Simulation summary

## RbYIn2F6 (space group R3), under 6 GPa
hybrid DFT (HSE06) results
calculated E_g (direct): 4.029 eV

## ordered Ga0.5Al0.5N (space group R3m), under 2 GPa
GW (G0W0 from r2SCAN) results
calculated E_g (direct): 4.436 eV

## barium aluminate (BaAl2O4) (space group Ama2), biaxially strained by +2% in the (001) plane
DFT (LDA) results
calculated E_g (direct): 3.771 eV
experimental value: BaAl2O4 (P63): optical gap 6.5 eV (roughly, at 10 K, by ultraviolet excitation spectroscopy, on a powder)

## wurtzite zinc sulfide (space group P6_3mc), -4.5% [1-100] uniaxial strain, lateral dimensions fixed
EV93 results
calculated E_g (direct): 2.958 eV
experimental value: unstrained ZnS (2H, P63mc): band gap 3.91 eV (2 K, gap at Gamma)

## ordered Mg0.2Zn0.8Se0.4Te0.6 (space group I-4m2), +2.4% strain applied along the [001] axis
HISS+SOC results
calculated E_g (direct): 2.055 eV

## YPSe4 (space group P-1), under 0.5 GPa
rVV10 results
calculated E_g (direct): 0.888 eV

## NaCa2SbO (space group P4/mmm), on the lattice of NaCa2AsO
hybrid DFT (HSE06) results
calculated E_g (direct): 1.127 eV

## ZnPb2I6 (space group C2/m)
DFT (LDA) results
calculated E_g (direct): 2.020 eV

## B5N4As (space group Imm2)
hybrid DFT (HSE06) results
remark: doubtful
calculated E_g (direct): 0.324 eV

## In2AlN3 (space group P-3m1), (0001) in-plane biaxial strain of +2.4%, no out-of-plane cell relaxation
hybrid DFT (HSE06) results
calculated E_g (direct): 1.952 eV

## CsHSe (space group R3m)
PBEsol+SOC results
calculated E_g (direct): 2.437 eV

## orthorhombic tin monosulfide (space group Pnma), +2% [001] uniaxial strain, lateral dimensions fixed
HISS results
calculated E_g (direct): 2.048 eV
experimental value: unstrained SnS (alpha-SnS, orthorhombic Pnma): smallest direct gap 1.39 eV (single crystal, 27 K, spectroscopic ellipsometry)

## MgTe (space group F-43m), +2.4% biaxial strain in the (001) plane
DD-RSH-CAM results
calculated E_g (direct): 3.434 eV
experimental value: unstrained MgTe (F-43m): band gap 3.67 eV (2 K)

## Rb3Tl2InO6 (space group C2/m)
TASK results
calculated E_g (direct): 2.343 eV

## Ag2CdSnSTe3 (space group Cm), -2% strain applied along the [010] axis
r2SCAN+rVV10 results
calculated E_g (direct): 0.267 eV

## Ga4AlAs3N2 (space group C2), at 8 GPa
HISS results
calculated E_g (direct): 2.025 eV

## barium hexafluorozirconate (BaZrF6) (space group Cmme), biaxially strained by -1.5% in the (001) plane
TPSS results
calculated E_g (direct): 6.838 eV

## LaAuSO2 (space group P2_1), biaxially strained by -1.2% in the (001) plane
GW (G0W0 from PBE) results
calculated E_g (direct): 2.823 eV

## LuSbI6 (space group C2), +2% biaxial strain in the (001) plane
DFT (LDA) results
calculated E_g (direct): 2.481 eV

## Rb2TlInO4 (space group P2/m)
r2SCAN0 results
calculated E_g (direct): 3.697 eV

## SrBaPCl (space group P3m1)
hybrid DFT (HSE06) results
calculated E_g (direct): 2.358 eV

## orthorhombic tridymite (silica) (space group C222_1), +1.6% strain applied along the [100] axis
hybrid DFT (HSE06) results
calculated E_g (direct): 7.351 eV
strain energy per atom: 0.714 meV/atom
tension-positive uniaxial stress: 0.914 GPa
experimental value: unstrained SiO2 (P42/mnm): optical gap 8.75 eV (single crystal, 290 K, optical absorption threshold)

## BaCu2GeS4 (space group P3_121)
hybrid DFT (HSE06) results
calculated E_g (direct): 2.455 eV
experimental value: band gap 2.47 eV (powder)

## CaMg5P4 (space group P-3m1)
mBEEF results
calculated E_g (direct): 2.869 eV

## Ga2BP3 (space group Cmc2_1), -1.5% strain applied along the [010] axis
DFT (r2SCAN) results
calculated E_g (direct): 1.811 eV

## cubic cadmium sulfide (space group F-43m), +1% strain applied along the [110] axis
hybrid DFT (HSE06) results
calculated E_g (direct): 1.865 eV
experimental value: unstrained CdS (cubic, F-43m): band gap 2.41 eV

## NaCaAs (space group F-43m)
LDA (VWN) results
remark: doubtful: the result may owe much to the strain of another method's geometry
calculated E_g (direct): 1.575 eV

## sulfur (S) (space group Cmme), under 2 GPa
HSE06+D3 results
calculated E_g (direct): 1.517 eV

## ordered PbCdS1.5Te0.5 (space group Pm)
hybrid DFT (HSE06) results
calculated E_g (direct): 2.062 eV
hole eff. mass (directional harmonic avg.): 0.627 m_0

## ordered Ga0.4Al0.6N (space group R3m), biaxially strained by -2.4% in the (0001) plane
evGW0@r2SCAN results
calculated E_g (direct): 4.774 eV
experimental value: Ga0.4Al0.6N (alloy, wurtzite, P63mc): band gap 4.72 eV (film, 295 K, optical transmission)

## stannite-type copper cadmium tin sulfide, under 6 GPa
DFT (LDA) results
calculated E_g (direct): 0.171 eV
experimental value: Cu2CdSnS4 (stannite, I-42m) at ambient pressure: band gap 1.29 eV (direct)

## KFe2IO6 (space group R3)
LDA+U results
calculated E_g (direct): 2.168 eV